{"compound": "MgScAlO4 (11-20) surface", "space_group": "R3m", "method": "r2SCAN", "surface energy γ [J/m²]": 1.42}
{"compound": "BaZnSiO4 (barium zinc orthosilicate)", "space_group": "P6_3", "method": "HSE06", "computed E_g^dir [eV]": 5.56, "computed E_g (with SOC) [eV]": 5.51}
{"compound": "Bi2Si3O9", "space_group": "P6_3/m", "method": "HSE06+D3", "V/N [Å3/atom]": 13.4}
{"compound": "Ca2Ta2O7 (calcium pyrotantalate)", "space_group": "C2/m", "system": "(110) facet", "method": "r2SCAN", "ionisation energy [eV]": 6.83}
{"compound": "MnSn2O6", "space_group": "Pbcn", "system": "temperature: 300", "method": "r2SCAN+U", "Γ_4ph/Γ_total of heat-carrying phonons at room temperature (r2SCAN+U, BTE) [%]": 2.0, "phonon mean free path at 50% cumulative lattice thermal conductivity at room temperature (BTE, r2SCAN+U) [nm]": 132.3}
{"compound": "Th7Te12 (11-20) surface", "space_group": "P-6", "method": "r2SCAN+rVV10", "surface energy γ [J/m²]": 0.71}
{"compound": "MgO2", "space_group": "Pa-3", "method": "r2SCAN", "lattice thermal conductivity along the most conductive direction at room temperature (BTE, r2SCAN) [W/mK]": 39.42}
{"compound": "cubic tin dioxide", "space_group": "Pa-3", "method": "r2SCAN", "modulus of elasticity in shear [GPa]": 117, "Young's modulus [GPa]": 301, "expt.": "SnO2 (P42/mnm): shear modulus = 98 GPa (polycrystal, ultrasonic), Young's modulus = 263 GPa (298 K)"}
{"compound": "Mn2In2O7", "space_group": "Fd-3m", "system": "gap: HSE06, wavelength: 589, thickness: 200", "method": "r2SCAN+U with independent particles and HSE06's gap, at long wavelengths", "independent-particle refractive index in the long-wavelength limit": 2.45, "independent-particle birefringence Δn in the long-wavelength limit": 0.000}
{"compound": "Hg2GeSe4", "space_group": "I-42m", "method": "HSE06", "ΔH_f [eV per atom]": -0.32}
{"compound": "RbMnIO6", "space_group": "P312", "system": "temperature: 300, mass of: Rb, mass: 39.1", "method": "Boltzmann equation in r2SCAN+U, with Rb's mass set to 39.1", "average frequency-normalised phonon broadening at room temperature from Boltzmann transport in r2SCAN+U with a modified mass for one element [%]": 1.10, "fraction of κ_L due to wave-like tunneling at room temperature from the r2SCAN+U Boltzmann transport equation with one element's atomic mass altered [%]": 2.00, "relative contribution of four-phonon processes to the scattering of heat-carrying modes at room temperature, from the r²SCAN+U Boltzmann transport equation with the atomic mass of one element modified [%]": 9.0, "phonon MFP at 50% κ_L accumulation at room temperature from the r2SCAN+U BTE with the atomic mass of one element modified [nm]": 24.4}
{"compound": "Ti3Nb", "space_group": "Fm-3m", "method": "r2SCAN", "spin polarization P of the electric current (P < 0 for minority spin) [%]": 0.00, "lowest Drude plasma frequency in any crystal direction [eV]": 3.85, "max. eigenvalue of the ω_p tensor [eV]": 3.85, "resistivity scaling figure of merit ρ_0 × λ [10⁻¹⁶ Ω m²]": 11.3, "ρ_0λ along the optimal transport axis [10⁻¹⁶ Ω m²]": 11.3, "(ρλ)_max (worst axis) [10⁻¹⁶ Ω m²]": 11.3}
{"compound": "Zn2OS", "space_group": "I-42d", "method": "HSE06", "lattice thermal conductivity along the most conductive direction at room temperature from the Boltzmann transport equation with HSE06 [W/mK]": 20.96}
{"compound": "orthorhombic lanthanum titanium trioxide", "method": "r2SCANh", "ΔH_f [eV per atom]": -3.58}
{"compound": "CdInAsS", "space_group": "R3m", "method": "HSE06, on the structure from r2SCANh, of the electrons alone, at long wavelengths", "refractive index from the HSE06 hybrid functional": 2.808, "Δn (HSE06)": 0.176}
{"compound": "Ag2CdSnTe4", "space_group": "I-42m", "method": "r2SCAN+rVV10", "ΔH_f [eV per atom]": -0.22}
{"compound": "K3BAs2", "space_group": "C2/c", "method": "HSE06", "HSE06 frequency of the strongest IR mode [1/cm]": 984, "IR intensity of the strongest mode (HSE06) [km/mol per formula unit]": 1674, "HSE06 total integrated infrared absorption intensity per unit volume [km/mol per Å³]": 11.94, "HSE06 IR intensity ratio I_max/ΣI [%]": 74, "frequency of the highest optical mode at Γ calculated with the HSE06 hybrid functional, neglecting LO–TO splitting [1/cm]": 988}
{"compound": "Ba2LuBiO6", "space_group": "R-3", "system": "gap: HSE06, wavelength: 260, period: 100, width: 30, height: 150", "method": "Meep, on r2SCAN with the gap of HSE06", "WGP extinction ratio at λ = 260 nm [dB]": 12.2, "wire grid polariser transmission at 260 nm [%]": 59}
{"compound": "BaSnS3", "space_group": "Pnma", "method": "HSE06+D3", "computed E_gap [eV]": 1.73}
{"compound": "Mn6AlSi", "space_group": "P4/mmm", "method": "r2SCAN", "ΔH_f [eV per atom]": -0.23}
{"compound": "chalcopyrite zinc silicon phosphide", "space_group": "I-42d", "method": "r2SCAN+rVV10", "mass density [g/cm3]": 3.44, "signed distance to the hull of all other phases (positive above) [meV atom⁻¹]": -161, "cohesive energy [eV per atom]": 3.80, "expt.": "density = 3.39 g/cm³ (X-ray)"}
{"compound": "Sc4TaN5", "space_group": "I4/m", "system": "(310) surface", "method": "r2SCAN", "surface energy γ [J/m²]": 1.49}
{"compound": "Si2Se", "space_group": "Cmcm", "method": "r2SCAN+D4", "mass density [g/cm3]": 3.27, "signed distance to the hull of all other phases (positive above) [meV atom⁻¹]": 53}
{"compound": "Sc6FeTe2", "space_group": "P-62m", "method": "r2SCAN", "mass density [g/cm3]": 4.86, "signed distance to the hull of all other phases (positive above) [meV atom⁻¹]": -5, "cohesive energy [eV per atom]": 4.36, "total DOS at the Fermi energy [per eV per atom]": 0.85}
{"compound": "Ca4Nb2O9", "space_group": "P-3c1", "method": "r2SCAN", "high-frequency dielectric constant": 3.80, "lowest zone-center optical phonon frequency [1/cm]": 75, "wavenumber of the highest vibrational mode at the Brillouin zone center with TO–LO splitting [1/cm]": 763}
{"compound": "α-tungsten trioxide (001) surface", "space_group": "P4/nmm", "method": "r2SCAN", "remark": "may be polar", "surface energy γ [J/m²]": 2.13}
{"compound": "InAsSe", "space_group": "Pbam", "system": "temperature: 300, grain: 20", "method": "Boltzmann equation in r2SCAN+rVV10", "Tr(κ_L)/3 at room temperature from DFT (r2SCAN) and the Boltzmann transport equation [W/mK]": 4.27, "smallest principal value of the lattice thermal conductivity tensor at room temperature from the Boltzmann transport equation with r²SCAN [W/mK]": 0.76, "max-to-min anisotropy ratio of the phonon thermal conductivity at room temperature from r²SCAN BTE calculations": 13.96, "average phonon broadening relative to mode frequency at room temperature from the BTE with the r2SCAN functional [%]": 0.78, "fraction of the phonon thermal conductivity carried by interband tunneling at room temperature (r2SCAN BTE) [%]": 1.50, "orientationally averaged lattice contribution to the thermal conductivity for a crystallite size of 20 nm at room temperature (vdW-corrected r2SCAN) [W/mK]": 1.56}
{"compound": "Ti5Si3 (pentatitanium trisilicide)", "space_group": "P6_3/mcm", "method": "r2SCAN", "electrical resistivity of a square nanowire 8 nm wide at room temperature (r2SCAN, with any SOC correction) [μΩ-cm]": 38.5, "r2SCAN Drude scattering time τ of electrons at room temperature, including any SOC correction [fs]": 16.2, "electrical resistivity due to phonon scattering at 77 K in the Ziman approximation, using r2SCAN with any correction for spin-orbit interaction [μΩ-cm]": 4.91, "plasma frequency (r2SCAN, with any SOC correction) [eV]": 2.56, "temperature coefficient of resistivity (TCR) due to electron-phonon scattering at room temperature [% per K]": 0.392, "ρ_max/ρ_min over directions (r2SCAN, SOC-corrected where applicable)": 2.08}
{"compound": "Er2ZnGe4", "space_group": "Amm2", "method": "r2SCAN+rVV10", "mass density [g/cm3]": 8.40, "signed distance to the hull of all other phases (positive above) [meV atom⁻¹]": 86, "total DOS at the Fermi energy [per eV per atom]": 0.28}
{"compound": "CaBi2", "space_group": "Cmcm", "method": "PBEsol", "modulus of elasticity in shear [GPa]": 22, "Young's modulus [GPa]": 56}
{"compound": "SrGa5", "space_group": "P6/mmm", "method": "r2SCAN", "B_0 [GPa]": 48}
{"compound": "SbTeSe4", "space_group": "P-1", "method": "r2SCAN+rVV10", "V/N [Å3/atom]": 32.5}